Calculated properties

Ba2UCuO6(100) surface (I4/m), 5.7 Å slab
functional: HSE06
electron affinity: 2.66 eV

Yb4Rh7Sb6 (Im-3m)
functional: r2SCAN
lattice constant a: 8.719 Å
measured: a = 8.659 Å (single crystal, single-crystal X-ray diffraction)

W2Co3Ni3(10-10) surface (R32), 5.8 Å slab
functional: r2SCAN+rVV10
remark: doubtful: it includes the strain energy of another functional's geometry
surface energy: 2.92 J/m2

hexagonal delafossite ScCuO2, substitutional manganese impurity at the copper site (Mn(Cu)), 1 out of 8
functional: r2SCAN+rVV10
net spin moment of the cell: 4 μB
largest spin moment on one atom: 3.550 μB

Fe8Zn (I4/mmm)
functional: PBEsol+DMFT
largest lasting moment of a d shell in the paramagnet: 1.830 μB
largest instantaneous moment of a d shell: 2.357 μB

Cd3ZnS2Se2 (Cmm2), neutral cadmium vacancy (V(Cd)) (site 1 of 2), supercell size: 32 atoms
functional: r2SCAN
mean outward shift of the defect site's first shell of neighbours: -0.153 Å
largest shift of a host atom: 0.259 Å

V2FeS4 (C2/m)
functional: PBEsol
volume: 13.7 Å³/atom

WRhPtNi (I-4m2), substitutional copper impurity at the platinum site (Cu(Pt)), 1 out of 8
functional: PBEsol
substitution energy: 1.06 eV

Nb2CN (P63/mmc), substitutional chlorine impurity at the carbon site (Cl(C)), 1 out of 8
functional: r2SCAN+SOC
density of states within about 0.4 eV of the Fermi level: 0.393 states/eV per atom

Ge3S2Se (P21/m), substitutional tellurium impurity at the sulfur site (Te(S)) (site 2 of 2), 1 out of 8
functional: rVV10
substitution energy: 0.86 eV

PtNiSb4 (P2/m)
functional: MACE-MPA-0 (machine-learned potential)
formation energy: -0.35 eV/atom

Ba2CdZnO2S2 (P3m1)
functional: HISS
calculated band gap: 3.71 eV

Pd4AuSn (C2/m), (100) surface, 16.7 Å film
functional: r2SCAN
density of states within about 0.2 eV of the Fermi level: 0.435 states/eV per atom

AuInTe2 (Pccm), two-dimensional (2D) nanosheet, 1L
functional: LDA
ionization energy: 5.64 eV

Y2O2BrI (P4mm), sheet, 2 layers
functional: HSE12
remark: doubtful
ionization energy: 7.00 eV

Pt4Pd4Bi (I4/mmm), (100) surface, 16.9 Å film
functional: BEEF-vdW
density of states within about 0.2 eV of the Fermi level: 1.147 states/eV per atom